## Hf4AgCu (P4/mmm)
HSE06 results
lowest optical phonon at the zone centre (negative if imaginary): 54.26 cm⁻¹

## LaPdNiZn (R3m)
PET-OMat-S (machine-learned potential) results
lowest optical phonon at the zone centre (negative if imaginary): 80.16 cm⁻¹

## Cu2HfP2 (P-3m1)
PET-MAD-S 1.6 (machine-learned potential) results
lowest optical phonon at the zone centre (negative if imaginary): 104.7 cm⁻¹

## Sr2Sb2O7 (Imma), -1.6% biaxial strain in the (001) plane
PBEsol results
lowest optical phonon at the zone centre (negative if imaginary): 53.00 cm⁻¹
mean electronic relative permittivity: 4.059
long-wavelength refractive index (mean over directions): 2.015

## RbK2NaBr4 (P2/m), on the lattice of RbK2NaI4
PBEsol results
lowest optical phonon at the zone centre (negative if imaginary): -51.57 cm⁻¹
mean electronic relative permittivity: 2.443
long-wavelength refractive index (mean over directions): 1.563

## Ga2Se2S (Cm)
MACE-MPA-0+D3(BJ) (machine-learned potential) results
lowest optical phonon at the zone centre (negative if imaginary): 27.88 cm⁻¹

## orthorhombic perovskite lanthanum scandium oxide, +1.6% biaxial strain in the (001) plane, other dimensions held
r2SCAN results
lowest optical phonon at the zone centre (negative if imaginary): 88.02 cm⁻¹
mean electronic relative permittivity: 4.608
long-wavelength refractive index (mean over directions): 2.147
experiment: LaScO3 (Pnma): refractive index 2.15 (film, ellipsometry at 400 nm)

## CsRbHOCl (P1), +1.5% biaxial strain in the (001) plane, other dimensions held
GAM results
lowest optical phonon at the zone centre (negative if imaginary): 37.67 cm⁻¹

## Cs2SnClBr5 (I4mm)
HSE06 results
lowest optical phonon at the zone centre (negative if imaginary): 22.69 cm⁻¹

## Mg3Hf2ZrO9 (Cmmm)
PBEsol results
lowest optical phonon at the zone centre (negative if imaginary): -283.8 cm⁻¹

## Hf4NiZn (Cmmm)
r2SCAN results
lowest optical phonon at the zone centre (negative if imaginary): 49.11 cm⁻¹

## CuPb2As3 (Cc)
PBEsol results
lowest optical phonon at the zone centre (negative if imaginary): 32.02 cm⁻¹

## TiSSe (Pmn21)
r2SCAN+rVV10 results
lowest optical phonon at the zone centre (negative if imaginary): 20.17 cm⁻¹

## CaZnAuAl (Cmc21)
PBEsol results
lowest optical phonon at the zone centre (negative if imaginary): 73.20 cm⁻¹
electron-phonon coupling constant λ: 0.401
electrons' mean free path at 300 K: 8.354 nm

## ordered Hf0.75Zr0.25O2 (P-4m2)
r2SCAN results
lowest optical phonon at the zone centre (negative if imaginary): 28.18 cm⁻¹
mean lattice thermal conductivity at 300 K: 3.234 W/(m K)
lattice thermal conductivity across the c axis at 300 K: 3.503 W/(m K)
lattice thermal conductivity along the c axis at 300 K: 2.697 W/(m K)
mean lattice thermal conductivity at 300 K with a single isotope of each element: 3.237 W/(m K)

## ScRh3 (P63/mmc)
MACE-MPA-0 (machine-learned potential) results
lowest optical phonon at the zone centre (negative if imaginary): 85.91 cm⁻¹